Calculated properties

compound & space group & observed & theory & remark & volume [Å³/atom] \\
\hline
RbCd2Hg2As3 & P-4m2 & - & GGA-PBE & - & 27.3 \\
RuNiGeSi & Pm, no. 6 & - & r²SCAN & - & 13.4 \\
Ga$_4$Al$_2$As$_5$P & P1, no. 1 & - & r²SCAN & - & 22.4 \\
YCl$_3$ & C2/m, no. 12 & volume = 31.05 Å³/atom (diffraction) & r2SCAN+D3(BJ) & - & 29.9 \\
Cd$_2$Sn$_3$O$_8$ & C2/m, no. 12 & - & r²SCAN & - & 13.7 \\
Li$_2$MgZrO$_4$ & I-4m2, no. 119 & - & r²SCAN & - & 9.9 \\
Al$_6$As$_5$P & Cm, no. 8 & - & GFN1-xTB (tight binding) & - & 21.6 \\
ZnCd$_3$Se$_4$ & P-43m, no. 215 & - & Stillinger-Weber (force field) & - & 26.4 \\
YAl3PN3 & Cm & - & vdW-DF-C09 & - & 14.1 \\
Al$_3$GaN$_4$ & P6$_3$mc, no. 186 & - & GGA-PBE & - & 10.9 \\
Co$_2$Cu & P-3m1, no. 164 & - & GGA-PBEsol & - & 10.7 \\
AlGaAs2 & P3m1 & - & GFN1-xTB (tight binding) & - & 22.8 \\
Li2FCl & P3m1 & - & r²SCAN & - & 15.0 \\
Zr$_2$VN$_3$ & P-3m1, no. 164 & - & GGA-PBEsol & doubtful & 10.7 \\
SiGeN$_2$O & Cc, no. 9 & - & GGA-PBEsol & - & 12.9 \\
Al$_3$InP$_2$As$_2$ & Pm, no. 6 & - & GFN1-xTB (tight binding) & - & 22.5 \\
Li5Cl3Br2 & R-3m & - & PET-MAD-S 1.6+D3(BJ) (machine-learned potential) & - & 17.7 \\
WReS$_4$ & Cm, no. 8 & - & optB88-vdW & - & 18.3 \\
TiNiGe$_2$ & Pmn2$_1$, no. 31 & - & GGA-PBEsol & - & 14.3 \\
δ-NbN & - & volume = 10.57 Å³/atom (diffraction) & GGA-PBEsol & - & 10.5 \\
Hg$_2$Zn$_3$TeS$_2$Se$_2$ & Pm, no. 6 & - & GGA-PBE & - & 26.0 \\
Cd$_2$Zn$_4$S$_3$Se$_3$ & Cm, no. 8 & - & r²SCAN & - & 23.0 \\
SnPbZrTiO6 & R3m & - & GGA-PBEsol & - & 13.3 \\
TiO$_2$ & Pnma, no. 62 & TiO2 (P42/mnm): volume = 10.39 Å³/atom (diffraction) & PBE+U & - & 17.8 \\